First-principles data

Mo2WCr2O12 (Pbcn, No. 60) was studied in DFT-HSE06, where its theoretical least direct gap equals 4.33 eV.
Y3Si6N11 (P4bm, No. 100) was studied in DFT-HSE06, where its theoretical least direct gap equals 4.34 eV.
Within r2SCAN+U, Ce3P4O16 (P3_221, No. 154) (no spin) is found to have a theoretical least direct gap of 1.70 eV.
Within DFT-HSE06, Be3SiPS2Br3 (I2_12_12_1, No. 24) is found to have a theoretical least direct gap of 3.99 eV and a theoretical band gap with spin-orbit coupling of 3.86 eV.
Mg4AlSbTe4 (I-4) was studied in DFT-HSE06, where its theoretical least direct gap equals 2.55 eV and its theoretical band gap with spin-orbit coupling equals 2.34 eV.
Cu6Dy4S9 (P-3m1, No. 164) was studied in DFT-r2SCAN (remark: 4f levels left out), where its theoretical least direct gap equals 1.81 eV.
Within DFT-HSE06, cubic SrTiO3 (Pm-3m) is found to have a theoretical least direct gap of 3.71 eV and a theoretical band gap with spin-orbit coupling of 3.32 eV. As measured, it has a smallest direct gap of 3.75 eV (cubic perovskite) and a band gap of 3.25 eV (perovskite, indirect).
Within DFT-r2SCAN, KCa6O8 (P-1, No. 2) is found to have a theoretical least direct gap of 0.43 eV.
Within DFT-HSE06, Ba5B3O9Br (P2_1, No. 4) is found to have a theoretical least direct gap of 5.19 eV.
MgTb2S4 (Fd-3m, No. 227) was studied in DFT-HSE06 (remark: 4f levels left out), where its theoretical least direct gap equals 2.65 eV.
Within DFT-HSE06, HfTi2O6 (C2/m) is found to have a theoretical least direct gap of 4.89 eV.
Within DFT-HSE06, ZnSbO3F (Cm, No. 8) is found to have a theoretical least direct gap of 3.04 eV and a theoretical band gap with spin-orbit coupling of 3.04 eV.
Within DFT-HSE06, Lu2MnMo2O12 (Pbcn) is found to have a theoretical least direct gap of 1.90 eV.
GeTa2O6 (P1) was studied in r2SCANh, where its theoretical least direct gap equals 3.56 eV, its density equals 6.93 g/cm³ and its energy above competing phases equals 121 meV/atom.
Within DFT-HSE06, Cu2ZnSiSe4 (Pmn21) is found to have a theoretical least direct gap of 1.68 eV, a theoretical band gap with spin-orbit coupling of 1.65 eV, a density of 5.17 g/cm³ and an energy above competing phases of -15 meV/atom. Experiment gives it a smallest direct gap of 2.35 eV (wurtz-stannite, 300 K), a band gap of 2.2 eV (orthorhombic, wurtzite-derived) and a density of 5.22 g/cm³ (orthorhombic, experimental density).
ordered ZnSnAs0.5P1.5 (C2, No. 5) was studied in r2SCANh, where its theoretical least direct gap equals 1.52 eV, its theoretical band gap with spin-orbit coupling equals 1.49 eV, its density equals 4.81 g/cm³ and its energy above competing phases equals 3 meV/atom.
BiAgCs2Br6 (Fm-3m, No. 225) was studied in HSEsol, where its theoretical least direct gap equals 3.14 eV, its theoretical band gap with spin-orbit coupling equals 1.68 eV, its density equals 5.02 g/cm³ and its energy above competing phases equals -6 meV/atom. As measured, BiAgCs2Br6 (Fm-3m) has a band gap of 2.1 eV (double perovskite, single crystal, indirect). As measured, BiAgCs2Br6 (Fm-3m) has a smallest direct gap of 2.5 eV (film, optical absorption).
Within DFT-HSE06, Nb2O5 (I-4) is found to have a theoretical least direct gap of 3.91 eV, a theoretical band gap with spin-orbit coupling of 3.74 eV, a density of 4.63 g/cm³ and an energy above competing phases of 5 meV/atom. In the lab, Nb2O5 (orthorhombic, Pbam) shows a band gap of 3.5 eV. In the lab, Nb2O5 (phase not stated) shows a band gap of 3.49 eV and a density of 4.47 g/cm³ (given as specific gravity).
Sn3GaI5BrCl3 (P-3, No. 147) was studied in HSE06+D3, where its theoretical least direct gap equals 2.59 eV, its theoretical band gap with spin-orbit coupling equals 2.40 eV, its density equals 4.38 g/cm³ and its energy above competing phases equals 47 meV/atom.
Within DFT-HSE06, InCl (F-43m, No. 216) is found to have a theoretical least direct gap of 3.06 eV and a theoretical band gap with spin-orbit coupling of 2.92 eV.
Within DFT-HSE06, TlCl3 (Pnnm, No. 58) is found to have a theoretical least direct gap of 2.46 eV and a theoretical band gap with spin-orbit coupling of 2.44 eV.
Within DFT-HSE06, Nb3AlO6 (P6_322, No. 182) is found to have a theoretical least direct gap of 2.30 eV.
AuYO3 (Pbcm, No. 57) was studied in DFT-HSE06, where its theoretical least direct gap equals 3.78 eV.
Within DFT-HSE06, ordered InSe0.5S0.5 (P6_3mc, No. 186) is found to have a theoretical least direct gap of 1.43 eV and a theoretical band gap with spin-orbit coupling of 1.41 eV.